Calculated properties

Q: What does MACE-MPA-0 (machine-learned potential) give for BiInO3 [Pnma]?
A: The volume is 14 Å3/atom.
Experimentally, it has a volume of 13.99 Å³/atom (diffraction).

Q: What does HSE06 give for tetragonal magnesium silver tin telluride (MgAg2SnTe4) [I-4] (+2.4% strain applied along the [100] axis)?
A: The unit-cell parameter c is 12.64 Å, the volumetric mass density is 5.316 g/cc, the average nearest-neighbour interatomic distance is 2.791 Å, the shortest bond length from Mg to its first coordination sphere is 2.800 Å, the distance from magnesium to the furthest atom in its first coordination sphere is 2.801 Å and the mean ε_trans is -0.931 %.

Q: What does r2SCAN give for rhombohedral Sc2RuCo3 intermetallic [R-3m]?
A: The lowest zone-center optical phonon frequency (negative if imaginary) is 149.2 1/cm.

Q: What does HSE06 give for tetragonal hafnium germanide (Hf2Ge) [I4/mcm] ((001) biaxial strain, ε_∥ = -3%, ε_⊥ = 0)?
A: The computed band-gap energy is 0.0 eV.
Experiment gives unstrained Hf2Ge (I4/mcm) a band gap of 0 eV (metallic, no gap).